Computed values

Task: estimate the DFT (r2SCAN) result for the (001) surface of CrP2O7 [P21].
Answer: surface energy per unit area 0.7 J/m^2

Task: estimate the DFT (r2SCAN) result for CaBeTe2 [I-42d].
Answer: ΔEf -1.0 eV per atom

Q: What does DFT (r2SCAN) give for tetragonal double perovskite Sr2CdWO6 [I4/m]?
A: The net magnetic moment μ is 0.0 Bohr magnetons per atom.

Task: estimate the DFT (r2SCAN) result for ScZrNi2Sn2 [R3m].
Answer: maximum zone-center phonon frequency without the nonanalytic correction 228 1/cm, frequency of the lowest-lying optical mode 113 1/cm and root-mean-square vibrational frequency 170 1/cm

Task: estimate the DFT (r2SCAN) result for TlAgCd2Se4 [Cm].
Answer: ΔEf -0.5 eV per atom

Task: estimate the DFT (r2SCAN) result for Ce2In3Ge3 [Pmmm].
Answer: mean atomic volume 23 Å³/atom

Q: What does AMSET without the carriers' screening of phonons (r2SCAN's bands fitted to HSE06's, with spin-orbit coupling) give for Nb2Ni3Se8 [Pbam]?
A: The μp at room temperature from AMSET is 128 cm2/V·s, the maximum p-type power factor at room temperature from AMSET is 30.5 μW/(cm K²), the AMSET thermopower at room temperature for 10¹⁹ cm⁻³ hole doping is 394 uV/K, the figure of merit zT at room temperature and optimal hole doping, using an assumed value of κl is 0.71, the second-best-axis μp at room temperature computed with AMSET is 112 cm2/V·s and the intrinsic hole–polar-phonon scattering rate at room temperature is 13.7 per ps.

Q: What does HSE06, of the electrons alone, at long wavelengths give for AsIO5 [Cc]?
A: The birefringence magnitude is 0.232 and the n is 1.903.

Q: What does r2SCAN+U give for orthorhombic vanadium(III) phosphate [Cmcm]?
A: The ΔEf is -2.6 eV per atom.

Task: estimate the DFT (r2SCAN) result for the (3 1 1) facet of Suzuki-type Li6MgBr8.
Answer: surface energy per unit area 0.3 J/m^2

Q: What does r2SCAN's bands fitted to HSE06's (with spin-orbit coupling) give for NaInSn2 [P212121]?
A: The electronic band gap used (HSE06 hybrid functional, spin-orbit effects included) is 0.45 eV.

Q: What does DFT (r2SCAN) give for Ir7B3 [P63mc]?
A: The net magnetic moment μ is 0.0 Bohr magnetons per atom.

Q: What does DFT (r2SCAN) give for YMg2In3 [P4/mmm]?
A: The bulk modulus is 55 GPa.

Task: estimate the r2SCAN+rVV10 result for the (0 0 1) facet of Ga2TiO5 [Cmcm].
Answer: surface energy per unit area 1.3 J/m^2

Q: What does AMSET without the carriers' screening of phonons (r2SCAN's bands fitted to HSE06's, with spin-orbit coupling) give for Ba2InO3F [P4/nmm]?
A: The μp at 900 K from AMSET is 2 cm2/V·s, the maximum p-type power factor at 900 K from AMSET is 2.1 μW/(cm K²), the AMSET thermopower at 900 K for 10¹⁹ cm⁻³ hole doping is 433 uV/K, the figure of merit zT at 900 K and optimal hole doping, using an assumed value of κl is 0.17, the second-best-axis μp at 900 K computed with AMSET is 3 cm2/V·s and the intrinsic hole–polar-phonon scattering rate at 900 K is 966.8 per ps.

Q: What does r2SCAN+rVV10 give for Al2SiTe [Pna21]?
A: The shear modulus of elasticity is 32 GPa and the Young's modulus is 81 GPa.

Task: estimate the G₀W₀@r2SCAN result for YAlTe3 [Ama2].
Answer: fast impact-ionisation onset E_onset (electrons, G0W0) 5.23 eV, computed G₀W₀ bandgap Eg entering the impact ionisation rates 2.17 eV, G0W0 onset energy for rapid impact ionization by hot holes 4.6 eV and G_0W_0 lifetime τe at E − E_CBM = 15 eV 0.52 fs

In experiments on SmPO4 (monazite, P21/c), the formation enthalpy is -1966 kJ/mol (powder, 298.15 K, high temperature drop solution calorimetry).
Task: estimate the r2SCAN+rVV10 result for SmPO4 [P6222].
Answer: ΔEf -3.3 eV per atom

Q: What does r2SCAN+U give for BaCuZnF7 [P21/c] (remark: without scattering by spins)?
A: The r2SCAN+U phonon thermal conductivity in the a direction at room temperature from Boltzmann transport theory is 1.76 W m-1 K-1, the κ_lat,b (300 K, BTE, r²SCAN+U) is 1.87 W m-1 K-1, the c-axis lattice thermal conductivity at room temperature from the Boltzmann transport equation with r2SCAN+U is 2.10 W m-1 K-1, the lattice thermal conductivity along the most conductive direction at room temperature (BTE, r2SCAN+U) is 2.12 W m-1 K-1 and the directionally averaged isotopically pure lattice thermal conductivity κ_lat at room temperature from the Boltzmann transport equation with r²SCAN+U is 1.92 W m-1 K-1.

Q: What does DFT (r2SCAN) give for La2Zn3Ge6 [Cmcm]?
A: The crystal density is 6.75 g/cm3, the decomposition energy ΔEd (compound minus competing phases) is -17 meV/atom, the cohesive energy Ec is 3.71 eV per atom and the DOS at the Fermi level is 0.23 per eV per atom.

Task: estimate the PBEsol, for one domain at 0 K result for wurtzite magnesium sulfide [P63mc].
Answer: abs(d33) 17.9 pC/N

Task: estimate the r2SCAN+U result for Bi2Fe2Al2O9 [Pbam].
Answer: mean atomic volume 13 Å³/atom

Task: estimate the DD-r2SCANH with spin-orbit coupling result for Rb2PtS2 [Immm].
Answer: DD-r²SCANH direct–fundamental gap difference Eg,dir − Eg 0.62 eV

Task: estimate the r2SCAN+rVV10 result for InAlSe3 [P61].
Answer: bulk modulus 33 GPa